Simulation summary

Calculations on the (100) surface plane of monoclinic KLaPdO$_3$ (C2/m) (13.0 Å film) with PBE0@PBE yield a calculated energy band gap of 2.82 eV.
Calculations on a neutral K vacancy in KBiF6 (Ia-3) (32-atom cell) with PBEsol+D3(BJ) yield a net spin magnetization integrated over the cell of 0.997 μ_B and a largest local magnetic moment (spin contribution) of 0.106 μ_B.
With DFT (LDA), we obtain for the (001) surface plane of KCl (6.2 Å film) an ionization potential of 6.43 eV. Measurements on KCl (Fm-3m) find an ionisation energy of 8.6 eV (slow-electron absorption).
With r2SCAN+D3(BJ)+SOC, we obtain for a nanosheet of monoclinic Hf$_2$S$_3$Se (Cm) (2 layers) an electron affinity of 5.09 eV.
Calculations on cubic ZnO (F-43m) with PBEsol+U yield a cell volume per atom of 11.9 Å3/atom. As measured, ZnO (P63mc) has a volume of 11.90 Å³/atom (298 K, diffraction).
Calculations on the (110) surface plane of monoclinic K$_2$MgMnF$_6$ (C2/m) (12.4 Å film) with DFT-r2SCAN yield a total magnetic moment per atom of 0.50 μB per atom.
With DFT-r2SCAN, we obtain for C54 TiSi$_2$ a DOS within ~0.2 eV of E$_F$ of 0.349 states/eV per atom.
With PET-OMAD-S (machine-learned potential), we obtain for rock-salt HfC (Fm-3m) a polycrystalline longitudinal sound velocity of 5.841 km s⁻¹, a transverse sound velocity v$_t$ of the polycrystalline aggregate of 3.520 km s⁻¹ and a θ$_D$ from the mean sound velocity of 502.7 K. When it is measured, the Debye temperature is 549 K (NaCl type, calorimetric).
Calculations on TaMo (Cmmm) with PET-MAD-S 1.6 (machine-learned potential) yield a ΔH$_f$ of -0.09 eV/atom.
With DFT-PBEsol, we obtain for the (110) surface plane of monoclinic Ni$_3$In$_2$Bi$_2$ (C2/m) (7.9 Å film) a vacuum work function of 4.03 eV.
Calculations on an antimony-on-tellurium substitution in hexagonal WHfSe$_2$Te$_2$ (P-6m2) (1 in 8) with rev-vdW-DF2 (remark: doubtful: it includes the strain energy of another functional's geometry) yield a substitution energy E$_{sub}$ of 1.09 eV.
Calculations on monoclinic Al$_7$InP$_6$As$_2$ (C2) with HSEsol (remark: doubtful: it includes the strain energy of another functional's geometry) yield an enthalpy of mixing ΔH$_{mix}$ from the I212121 end members In$_4$P$_3$As and Al$_4$P$_3$As of 4.632 meV per atom.
With PET-MAD-S 1.6+D3(BJ) (machine-learned potential), we obtain for a copper-on-zinc substitution (site 1 of 5) in trigonal HgZn$_5$S$_3$Se$_3$ (P3m1) (1 in 15) a substitution energy E$_{sub}$ of 1.71 eV.
Calculations on trigonal In$_4$Al$_3$GaS$_2$Se$_6$ (P3m1) with PET-OMat-S+D3(BJ) (machine-learned potential) yield an elastic modulus C$_{44}$ of 10.43 GPa and a highest zone-center phonon frequency of the computed cell of 372.4 cm-1.
Calculations on RuNiSi2 (P21) with DFT-PBEsol yield a minimum distance between any two atoms of 2.354 Å.
Calculations on monoclinic KCrF$_3$ with vdW-DF-cx+U yield a total magnetic moment per atom of 0.80 μB per atom.
Calculations on orthorhombic Fe$_3$Pt$_4$Ni$_5$ (Pmmm) with DFT (LDA) (remark: doubtful: it includes the strain energy of another functional's geometry) yield a ΔH$_f$ of -0.11 eV/atom.
Calculations on neutral interstitial nitrogen in β-Si$_3$N$_4$ (28-atom cell) with DFT-PBE yield a net spin magnetization integrated over the cell of 1 μ_B and a largest local magnetic moment (spin contribution) of 0.376 μ_B.
With PET-OMat-S+D3(BJ) (machine-learned potential), we obtain for trigonal Sn$_3$GeS$_4$Se$_4$ (P3m1) a softest optical mode frequency at q = 0 (negative if unstable) of 65.00 cm-1.
Calculations on a vanadium-on-platinum substitution (site 1 of 5) in triclinic Pt$_5$S$_2$Se$_8$ (P1) (1 in 10) with rVV10 yield a substitution energy E$_{sub}$ of -0.40 eV.
Calculations on a nanosheet of monoclinic Sn$_2$AsPCl$_2$ (Pm) (2 layers) with rVV10 (remark: doubtful) yield an electron affinity of 4.50 eV.
Calculations on a neutral Ga vacancy (site 1 of 4) in Ga4AlAs2Sb3 (R3m) (30-atom cell, from the pure elements) with PET-OMat-S (machine-learned potential) yield a ΔE$_f$ of 2.52 eV.
With PET-OMat-S (machine-learned potential), we obtain for TaCr2 (P63/mmc) a cell volume per atom of 13.9 Å3/atom. Experimentally, TaCr2 (P63/mmc) has a volume of 14.11 Å³/atom (diffraction).
Calculations on the (010) surface plane of orthorhombic Ge$_2$N$_2$O (Cmc2$_1$) (8.8 Å film) with PET-OMAD-S (machine-learned potential) yield a surface energy σ of 1.57 J/m2.
With DFT-PBEsol, we obtain for a neutral niobium vacancy in rhombohedral Li$_2$TaNbO$_6$ (R3) (40-atom cell) a net spin magnetization integrated over the cell of 5 μ_B and a largest local magnetic moment (spin contribution) of 0.818 μ_B.
With vdW-DF-C09, we obtain for monoclinic GeSi$_2$C$_2$Sn (Cm) a DOS within ~0.2 eV of E$_F$ of 0.074 states/eV per atom.
With DFT-PBEsol, we obtain for rhombohedral Ta$_2$BP (R-3m) a DOS within ~0.2 eV of E$_F$ of 0.372 states/eV per atom and an average Fermi velocity of 4.523 10⁵ m/s.
Calculations on the (010) surface plane of orthorhombic SnSiO$_4$ (Cmmm) (9.6 Å film) with CHGNet 0.3.0 (machine-learned potential) yield a surface energy σ of 1.04 J/m2.
With PET-OMAD-S+D3(BJ) (machine-learned potential), we obtain for rhombohedral Zn2AsBr (R3m) (remark: without LO-TO splitting) a highest optical phonon frequency at Γ of 284 cm-1.
With DFT-PBE, we obtain for a (110) thin film of Mn$_2$PdNi (about 8 Å thick (on the ordered crystal's own axes), with Cr for the outermost Mn) a DOS within ~0.2 eV of E$_F$ of 1.071 states/eV per atom, an electron spin polarization in an energy window around E$_F$ of 28.48 % and a largest local magnetic moment (spin contribution) of 3.618 μ_B.
Calculations on the (010) surface of SrCaSn (Pnma) (10.3 Å film) with DFT-PBE (remark: doubtful: it includes the strain energy of another functional's geometry) yield a surface energy σ of 0.68 J/m2.
Calculations on a phosphorus-on-carbon substitution in trigonal SnSi$_2$CGe$_2$ (P3m1) (1 in 4) with BLYP+D3(BJ) (remark: doubtful: it includes the strain energy of another functional's geometry) yield a substitution energy E$_{sub}$ of -0.93 eV.